Simulation summary

Q: What does PBEsol give for η-Zr3Zn3O?
A: The volume is 15.4 Å³ per atom.

Q: What does optB86b-vdW give for ZrTe4 [#124]?
A: The volume is 30.9 Å³ per atom.

Q: What does r2SCAN+rVV10 give for Li2HgSnSe4 [#121]?
A: The volume is 25.7 Å³ per atom.

Task: estimate the r2SCAN+rVV10 result for YInSe2 [R-3m].
Answer: volume 28.0 Å³ per atom

Task: estimate the r²SCAN result for NbW2Mo8 [C2/m].
Answer: volume 15.9 Å³ per atom

Q: What does r2SCAN+rVV10 give for RhPd3Bi8 [#10]?
A: The volume is 25.9 Å³ per atom.

Q: What does r2SCAN+U give for HfVO4 [#13]?
A: The volume is 10.3 Å³ per atom.

Q: What does r²SCAN give for EuCuTeF [#129]?
A: The volume is 20.2 Å³ per atom.

Q: What does r2SCAN+U give for LiCrMo2O8 [#2]?
A: The volume is 13.0 Å³ per atom.

Task: estimate the r²SCAN result for ScHf6N8 [#225].
Answer: volume 12.0 Å³ per atom

Q: What does r²SCAN give for NiInCr4Se8 [F-43m]?
A: The volume is 21.2 Å³ per atom.

Q: What does r²SCAN give for Ca2AlTaO6 [P21/c]?
A: The volume is 11.1 Å³ per atom.

Task: estimate the r2SCAN+rVV10 result for TlIBr [#139].
Answer: volume 38.2 Å³ per atom

Experimentally, Sb2AsS2 (C2/m) has a volume of 24.04 Å³/atom (diffraction).
Task: estimate the r2SCAN+rVV10 result for Sb2AsS2 [#12].
Answer: volume 24.5 Å³ per atom

Q: What does HSE06 give for CuAu-ordered InAlAs2 [#115]?
A: The volume is 25.5 Å³ per atom.

Q: What does r2SCANh give for KLuO2 [#166]?
A: The volume is 15.2 Å³ per atom.

Q: What does HSE06 give for CN [#58]?
A: The volume is 6.1 Å³ per atom.

Q: What does rev-vdW-DF2 give for Ga5As3Te3 [#7]?
A: The volume is 26.8 Å³ per atom.

Q: What does r2SCAN+U give for TlGdMo2O8 [#60]?
A: The volume is 16.2 Å³ per atom.

Q: What does r2SCAN+rVV10 give for YCu2ScTe4 [#10]?
A: The volume is 26.8 Å³ per atom.

Task: estimate the r²SCAN result for Cu2CdSiTe2S2 [#5].
Answer: volume 23.2 Å³ per atom

Q: What does r²SCAN give for Ga2BiAs [#122]?
A: The volume is 27.0 Å³ per atom.

Q: What does r²SCAN give for Ca2MnZn2As2O2 [I4/mmm]?
A: The volume is 16.4 Å³ per atom.

Q: What does r²SCAN give for Ho6BiO12 [#148]?
A: The volume is 13.7 Å³ per atom.

Q: What does r²SCAN give for Gd4O4Se3 [#38]?
A: The volume is 18.7 Å³ per atom.

Task: estimate the r²SCAN result for Y4Ti3O12 [#1].
Answer: volume 12.4 Å³ per atom

Q: What does r2SCAN+rVV10 give for InAlS3 [#169]?
A: The volume is 23.2 Å³ per atom.

Task: estimate the HSE06 result for LiTlSnO4 [#26].
Answer: volume 12.6 Å³ per atom

Q: What does r²SCAN give for Mg3Pd4Au [#65]?
A: The volume is 15.7 Å³ per atom.

Q: What does r²SCAN give for Sc2Se3 [#70]?
A: The volume is 24.2 Å³ per atom.

As measured, V2Te2O9 (Fdd2) has a volume of 13.21 Å³/atom (diffraction).
Q: What does HSE06 give for V2Te2O9 [Fdd2]?
A: The volume is 13.7 Å³ per atom.

Q: What does r2SCAN+rVV10 give for Sc2OsPt [Fm-3m]?
A: The volume is 16.7 Å³ per atom.